Computed values

1. ordered Sc₀.₂₅Al₀.₇₅N (space group #156), ε_biax = -0.5% in the (0001) plane: PET-MAD-S 1.6 (machine-learned potential) cell volume per atom 11 Å3/atom
2. Ge₂Nb₄GaSiSb₄ (space group #121): PET-OMat-S (machine-learned potential) cell volume per atom 19 Å3/atom
3. NiYScSiO₆ (space group #146): GGA-PBEsol cell volume per atom 10 Å3/atom
4. CaMgAu₂ (space group #123): GGA-PBEsol cell volume per atom 20 Å3/atom
5. Mg3ZnO4 (space group Cmmm), -2% biaxial strain in the (001) plane: rigid-ion Morse (force field) cell volume per atom 9 Å3/atom
6. Ca₂PdNiZn (space group #44), at 10 GPa: PET-MAD-S 1.6 (machine-learned potential) cell volume per atom 18 Å3/atom
7. VPd (space group #123): GGA-PBEsol cell volume per atom 14 Å3/atom
8. LiAgSe (space group #194): r²SCAN cell volume per atom 19 Å3/atom
9. GaAl₂P₂As (space group #156), at 1.5 GPa: GGA-PBEsol cell volume per atom 21 Å3/atom
10. Y₂AlN₃ (space group #71), ε_biax = +0.8% in the (010) plane: LDA cell volume per atom 12 Å3/atom
11. ordered Mg₀.₂₅Cd₀.₅Zn₀.₂₅S (space group #160): r2SCAN+D4 cell volume per atom 23 Å3/atom
12. ordered PbS₀.₂₅Se₀.₅Te₀.₂₅ (space group #123): r²SCAN cell volume per atom 30 Å3/atom
13. Ru2IrNi2Al5 (space group P4mm): PET-OMat-S (machine-learned potential) cell volume per atom 13 Å3/atom
14. TaCoCuAl (space group #25): GGA-PBEsol cell volume per atom 13 Å3/atom
15. PbCd2ZnSe4 (space group Pm): r²SCAN cell volume per atom 28 Å3/atom
16. Ba₂CuAu (space group #194): GGA-PBEsol cell volume per atom 36 Å3/atom
17. TaNbGe (space group Fmmm): r2SCAN+SOC cell volume per atom 17 Å3/atom
18. BeHg₆Se₅Te₂ (space group #160): HSE cell volume per atom 29 Å3/atom
19. CB₄Cl₆O (space group #160): HSE06+D3(BJ) cell volume per atom 22 Å3/atom [expt.: volume 22.69 Å³/atom (292 K, diffraction)]
20. ordered TiPtCuIn₀.₅Al₀.₅ (space group #115): PET-OMat-S (machine-learned potential) cell volume per atom 15 Å3/atom
21. Ni5AlAs (space group P4/mmm): r²SCAN cell volume per atom 12 Å3/atom
22. Fr₃CsPt₂H₄ (space group #38): HISS cell volume per atom 28 Å3/atom
23. AlN (aluminium nitride) (space group #225), ε_biax = -3.6% in the (001) plane: GGA-PBEsol cell volume per atom 8 Å3/atom [expt.: unstrained AlN (P63mc): volume 10.43 Å³/atom (diffraction)]
24. La3YBi4 (space group Cmmm): PET-OMat-S (machine-learned potential) cell volume per atom 36 Å3/atom
25. BaSr₂S₃ (space group #71): PET-OMat-S (machine-learned potential) cell volume per atom 30 Å3/atom
26. MoMn₂Pt (space group #12): MACE-MPA-0 (machine-learned potential) cell volume per atom 14 Å3/atom
27. Si₂Ge₃C (space group #44), ε_biax = -0.5% in the (001) plane: MACE-MPA-0 (machine-learned potential) cell volume per atom 18 Å3/atom
28. La3P2Te (space group Immm): r²SCAN cell volume per atom 30 Å3/atom
29. chalcopyrite cadmium silicon diarsenide, ε_biax = +2% in the (100) plane: HISS cell volume per atom 24 Å3/atom
30. layered lithium cobalt dioxide, +1.2% [11̄00] uniaxial strain: PET-MAD-S 1.6+D3(BJ) (machine-learned potential) cell volume per atom 8 Å3/atom [expt.: unstrained LiCoO2 (R-3m): volume 8.06 Å³/atom (diffraction)]
31. Ga4AlP3As2 (space group R3m), +1.5% biaxial strain in the (10-10) plane: r²SCAN cell volume per atom 22 Å3/atom
32. Cs₂BiSbN₂ (space group #8): HSEsol cell volume per atom 37 Å3/atom